DFT results

## orthorhombic Ta3Fe3Ni3AlGa2 (Imm2, No. 44)
hybrid DFT (HSE06) results
density of states within about 0.4 eV of the Fermi energy: 0.199 states/eV per atom
spin polarisation in the vicinity of the Fermi level: 41.46 %
largest local magnetic moment (spin contribution): 1.756 μ_B

## MgCd2S3 (P3m1), +3.6% biaxial strain in the (0001) plane
DFT (PBEsol) results
lattice parameter along the a axis: 4.233 Å
length of lattice vector c: 9.661 Å
theoretical density: 3.825 g/cc
average nearest-neighbor distance: 2.506 Å
minimum distance from Cd to its nearest neighbors: 2.539 Å
maximum first-shell bond length around cadmium: 2.559 Å

## tetragonal TaPt3 (P4/mmm, No. 123)
DFT (r2SCAN) results
volume: 15.8 Å³ per atom
experimental value: TaPt3 (Pmmn): volume 15.39 Å³/atom (diffraction)

## monoclinic Al4NP2As (Pm, No. 6), keeping the Ga4NP2As lattice
PET-MAD-S 1.6 (machine-learned potential) results
frequency of the lowest Γ-point optical mode (negative values denote imaginary frequencies): 104.4 cm-1

## tetragonal YRuPdSi2 (I-4m2, No. 119)
DFT (PBEsol) results
ρ(300 K): 19.7 μΩ-cm

## monoclinic Y2Ag2Se3S (Cm, No. 8), at 2 gigapascals
DFT (PBEsol) results
ε(0): 15.0

## Sn3S3Se2Te (P3m1), on the lattice of Zr3S3Se2Te
optB88-vdW results
density of states within about 0.2 eV of the Fermi energy: 0.175 states/eV per atom

## RuIr2 (I4/mmm), on the lattice of RuPt2
rSCAN results
density of states within about 0.2 eV of the Fermi energy: 0.887 states/eV per atom
average electron speed at the Fermi level: 6.233 10⁵ m/s

## monoclinic GdSiO (C2/m, No. 12)
MACE-MPA-0 (machine-learned potential) results
volume: 17.8 Å³ per atom

## YSnN2 (R-3m)
PET-OMat-S (machine-learned potential) results
compression modulus: 135 GPa

## tetragonal BaSr3Ni4Si4 (I4mm, No. 107), (100) in-plane biaxial strain of +2.25%
HSEsol results
volume: 24.5 Å³ per atom

## wurtzite-kesterite Ag2ZnSnS4, (001) in-plane biaxial strain of +1.5%
HISS+SOC results
volume: 23.4 Å³ per atom